First-principles data

According to GGA-PBEsol, monoclinic TaBiBa$_2$O$_6$ has a density of 8.061 g/cm³, a mean distance to the nearest neighbour of 2.169 Å, a lattice constant a of 10.43 Å, a lattice constant b of 6.026 Å, a lattice constant c of 6.103 Å and a β of the conventional cell of 125.2 °. At the r²SCAN level, MoW$_5$N$_6$ in P-6m2, No. 187 shows a density of 14.86 g/cm³, a mean distance to the nearest neighbour of 2.181 Å, a lattice constant a of 2.857 Å, a lattice constant c of 17.37 Å and a mean distance from the W site to its 6 nearest neighbours of 2.187 Å. At the GGA-PBEsol level, yttrium (Y) in Im-3m, No. 229 (at 6 GPa) shows a density of 5.339 g/cm³, a mean distance to the nearest neighbour of 3.300 Å and a shortest distance from Y to another atom of 3.300 Å. When Y (hcp, P63/mmc) at ambient pressure is measured, the density is 4.478 g/cm³ (298 K). According to GGA-PBE, PbCdSeTe in Pmm2, No. 25 has a density of 5.679 g/cm³, a mean distance to the nearest neighbour of 2.828 Å, a lattice constant a of 4.571 Å, a lattice constant b of 4.917 Å, a lattice constant c of 6.846 Å and a mean distance from the Pb site to its 4 nearest neighbours of 3.063 Å. At the GGA-PBE level, Sn$_2$Ga$_3$Ag$_3$ in Pmm2, No. 25 shows a density of 7.633 g/cm³, a mean distance to the nearest neighbour of 2.892 Å, a lattice constant a of 4.616 Å, a lattice constant b of 5.867 Å, a lattice constant c of 6.187 Å and a mean distance from the Ga site to its 10 nearest neighbours of 2.995 Å. At the rev-vdW-DF2 level, GeBi$_2$In$_2$Te$_7$ in P-3m1, No. 164 shows a density of 6.988 g/cm³, a mean distance to the nearest neighbour of 3.015 Å, a lattice constant a of 4.336 Å, a lattice constant c of 23.55 Å and a mean distance from the In site to its 6 nearest neighbours of 3.056 Å. At the GGA-PBE level, SnTiSr$_2$O$_6$ in Fm-3m, No. 225 shows a density of 5.566 g/cm³, a mean distance to the nearest neighbour of 2.151 Å, a lattice constant a of 8.054 Å and a mean distance from the Sr site to its 12 nearest neighbours of 2.848 Å. At the PBE+D3(BJ) level, WCTe in Cmc2$_1$, No. 36 shows a density of 10.85 g/cm³, a mean distance to the nearest neighbour of 2.222 Å, a lattice constant a of 2.963 Å, a lattice constant c of 4.825 Å and a mean distance from the W site to its 4 nearest neighbours of 2.175 Å. According to r²SCAN, molybdenum trioxide (MoO$_3$) in Pm-3m, No. 221 has a density of 4.379 g/cm³, a mean distance to the nearest neighbour of 1.897 Å, a lattice constant a of 3.793 Å and a mean distance from the Mo site to its 6 nearest neighbours of 1.897 Å. As measured, MoO3 (orthorhombic, Pnma) has a density of 4.71 g/cm³. According to GGA-PBE, Ni$_8$CoFe$_2$Pd in P4/mmm, No. 123 has a density of 9.019 g/cm³, a mean distance to the nearest neighbour of 2.492 Å, a lattice constant a of 3.583 Å, a lattice constant c of 10.71 Å and a mean distance from the Pd site to its 12 nearest neighbours of 2.572 Å. According to LDA, ordered SnS$_{0.6}$Te$_{0.4}$ in I4/mmm, No. 139 has a density of 6.019 g/cm³, a mean distance to the nearest neighbour of 2.824 Å, a lattice constant a of 4.205 Å, a lattice constant c of 29.49 Å and a mean distance from the Sn site to its 6 nearest neighbours of 2.970 Å. According to GGA-PBEsol, ZrHf$_2$Y in Pmm2, No. 25 has a density of 9.453 g/cm³, a mean distance to the nearest neighbour of 3.144 Å, a lattice constant a of 3.246 Å, a lattice constant b of 5.130 Å, a lattice constant c of 5.666 Å and a mean distance from the Y site to its 12 nearest neighbours of 3.236 Å. According to GGA-PBEsol, rutile (titanium dioxide) has a density of 4.291 g/cm³, a mean distance to the nearest neighbour of 1.941 Å, a lattice constant a of 4.587 Å, a lattice constant c of 2.938 Å and a mean distance from the Ti site to its 6 nearest neighbours of 1.952 Å. In experiments on TiO2 (P42/mnm), the density is 4260 kg/m³ (rutile, 298 K) and a = 4.58, c = 2.95 Å (rutile). At the GGA-PBEsol level, wurtzite InP in P63mc shows a density of 4.769 g/cm³, a mean distance to the nearest neighbour of 2.543 Å, a lattice constant a of 4.149 Å, a lattice constant c of 6.809 Å and a mean distance from the P site to its 4 nearest neighbours of 2.545 Å. Experimentally, InP (P63mc) has a = 4.142, c = 6.801 Å (nanostructure, X-ray diffraction). Experimentally, InP (zincblende, F-43m) has a density of 4.8 g/cm³. According to GGA-PBE, Na2H2SbCl in Pm (at 2 GPa) has a density of 2.911 g/cm³, a mean distance to the nearest neighbour of 2.148 Å, a shortest distance from Na to its first shell of neighbours of 2.337 Å, a longest distance from Na to its first shell of neighbours of 3.250 Å and a change in volume of -16.33 %. At the GGA-PBEsol level, CuCaH$_3$ in Pm-3m, No. 221 shows a density of 3.921 g/cm³, a mean distance to the nearest neighbour of 1.928 Å, a lattice constant a of 3.561 Å and a mean distance from the Cu site to its 6 nearest neighbours of 1.781 Å. At the GGA-PBE level, Ni$_2$Zr$_3$CoSi$_3$ in P3m1, No. 156 shows a density of 5.872 g/cm³, a mean distance to the nearest neighbour of 2.476 Å, a lattice constant a of 3.962 Å, a lattice constant c of 11.11 Å and a mean distance from the Zr site to its 7 nearest neighbours of 2.703 Å. At the GGA-PBEsol level, Ta$_3$HfN$_4$ in P-6m2, No. 187 shows a density of 15.16 g/cm³, a mean distance to the nearest neighbour of 2.194 Å, a lattice constant a of 2.979 Å, a lattice constant c of 11.08 Å and a mean distance from the Ta site to its 6 nearest neighbours of 2.198 Å. At the PBE+D3(BJ) level, gray As in R-3m (at 2 GPa, started as C2/m) shows a density of 6.141 g/cm³, a mean distance to the nearest neighbour of 2.525 Å and a shortest distance from As to another atom of 2.525 Å. Measurements on As (grey, R-3m) at ambient pressure find a density of 5.73 g/cm³ (293 K). At the r²SCAN level, mercury sulfide (HgS) in P6$_3$mc, No. 186 (started as P63mc (form 2)) shows a density of 7.377 g/cm³, a mean distance to the nearest neighbour of 2.570 Å, a lattice constant a of 4.200 Å, a lattice constant c of 13.71 Å and a shortest distance from Hg to another atom of 2.570 Å. In the lab, HgS (trigonal, red, P3121) shows a density of 8.1 g/cm³ (293 K). At the r²SCAN level, hexagonal K3Bi in P63/mmc shows a density of 2.995 g/cm³, a mean distance to the nearest neighbour of 3.603 Å, a lattice constant a of 6.174 Å, a lattice constant c of 10.96 Å and a mean distance from the Bi site to its 11 nearest neighbours of 3.822 Å. When it is measured, the density is 2.98 g/cm³ (hexagonal, calculated density) and a = 6.19, c = 10.95 Å (DO18). According to GGA-PBE, cadmium germanium nitride (CdGeN$_2$) in P2$_1$/c, No. 14 has a density of 6.122 g/cm³, a mean distance to the nearest neighbour of 1.969 Å, a lattice constant a of 5.914 Å, a lattice constant b of 6.857 Å, a lattice constant c of 5.714 Å and a β of the conventional cell of 93.88 °. According to GGA-PBEsol, RuZrN$_2$ in R-3m, No. 166 has a density of 8.834 g/cm³, a mean distance to the nearest neighbour of 2.174 Å, a lattice constant a of 3.288 Å, a lattice constant c of 13.27 Å and a mean distance from the Ru site to its 6 nearest neighbours of 2.149 Å. According to GGA-PBEsol, A15 trivanadium silicide in Pm-3n, No. 223 (+3% biaxial strain in the (001) plane) has a density of 5.777 g/cm³, a mean distance to the nearest neighbour of 2.369 Å, a shortest distance from Si to its first shell of neighbours of 2.582 Å, a longest distance from Si to its first shell of neighbours of 2.660 Å and a strain normal to the (001) plane of -2.567 %. In the lab, unstrained V3Si (A15, Pm-3n) shows a density of 5.7 g/cm³.